DFT results

AsSe$_{3}$Sn in No. 160 by r2SCAN+rVV10 => mean atomic volume 24.4 A^3/atom
AlAsCdSe in No. 160 by r2SCAN+rVV10 => mean atomic volume 25.1 A^3/atom
GeI$_{2}$Lu$_{2}$ in No. 166 by DFT (r2SCAN) => mean atomic volume 32.0 A^3/atom
CuGaSTe in No. 24 by HSEsol => mean atomic volume 22.2 A^3/atom
Ca2BiMnO6 in Cmc21 by DFT (r2SCAN) => mean atomic volume 14.5 A^3/atom
Pd$_{3}$Te$_{2}$ in No. 63 by DFT (r2SCAN) => mean atomic volume 19.8 A^3/atom
Y2GeO2 in I4/mmm by r2SCAN+rVV10 => mean atomic volume 18.7 A^3/atom
Au$_{3}$NiY$_{4}$ in No. 25 by DFT (r2SCAN) => mean atomic volume 22.9 A^3/atom
Tl2Mn3Te6 in C2/m by DFT (r2SCAN) => mean atomic volume 30.4 A^3/atom
O$_{8}$SnTi$_{3}$ in No. 3 by DFT (PBEsol) => mean atomic volume 10.6 A^3/atom
LuO$_{4}$Pa in No. 123 by DFT (r2SCAN) => mean atomic volume 12.5 A^3/atom
Ca$_{3}$O$_{4}$Zn in No. 123 by r2SCANh => mean atomic volume 12.8 A^3/atom
Ba$_{5}$O$_{2}$Sb$_{2}$ in No. 46 by r2SCAN+rVV10 => mean atomic volume 34.6 A^3/atom
BaZnPb in P63/mmc by r2SCAN+rVV10 => mean atomic volume 32.2 A^3/atom; vs experiment: volume 32.34 Å³/atom (diffraction)
MgNd$_{2}$O$_{4}$ in No. 62 by DFT (r2SCAN) => mean atomic volume 14.3 A^3/atom
perovskite GaO$_{3}$Tm by HSEsol => mean atomic volume 10.4 A^3/atom